| Compound | Space group | System | Method | Remark | Result | measured |
|---|---|---|---|---|---|---|
| orthorhombic CBr3F | Pnma | under 4.5 GPa pressure | rVV10 | doubtful | mean electron effective mass 1.04 electron masses | - |
| AlOCl | - | sheet, lattice parameters set to VOCl values | HSEsol | - | ionization potential 9.15 eV | - |
| orthorhombic Ba-Au compound BaAu | Pnma | - | SCAN | - | density of states within about 0.2 eV of the Fermi level 0.634 states/eV per atom | - |
| tetragonal In-Bi compound InBi | P4/nmm | - | DFT (LDA) | doubtful | density of states within about 0.2 eV of the Fermi level 0.273 states/eV per atom; mean Fermi velocity 5.940 10⁵ m/s | - |
| cubic Au-Sn compound Au3Sn | Fm-3m | - | DFT (PBEsol) | - | formation energy -0.04 eV per atom | - |
| L12 Ni3Fe | - | +1.5% biaxial strain parallel to (111) | EAM (force field) | - | volume 10.6 Å³ per atom | unstrained Ni3Fe (Pm-3m): volume 11.14 Å³/atom (diffraction) |
| cubic niobium oxide NbO | Pm-3m | - | SCAN | - | density of states within about 0.2 eV of the Fermi level 0.329 states/eV per atom | - |
| orthorhombic Ta-W-Ir-Co compound TaWIr3Co3 | Amm2 | under 10 GPa pressure | hybrid DFT (HSE06) | - | density of states within about 0.2 eV of the Fermi level 0.148 states/eV per atom; spin polarisation near the Fermi level 28.62 %; largest spin moment on one atom 1.742 μB | - |
| tetragonal Ti2Si3C5 | I-4m2 | lattice parameters set to Hf2Si3C5 values | hybrid DFT (HSE06) | - | calculated smallest direct gap 1.182 eV | - |
| monoclinic Sc2AlBN4 | Pm | - | DFT (r2SCAN) | - | mean distance from the Sc site to its 4 nearest neighbours 2.192 Å | - |
| Sc2SiSe | R-3m | - | RPA@r2SCAN | - | formation energy -1.25 eV per atom | - |
| rhombohedral Ge4Si3C | R3m | -3% biaxial strain parallel to (11-20) | PET-OMat-S (machine-learned potential) | - | energy relative to the unstrained cell 20.15 meV/atom; mean in-plane stress, positive in tension -5.667 GPa | - |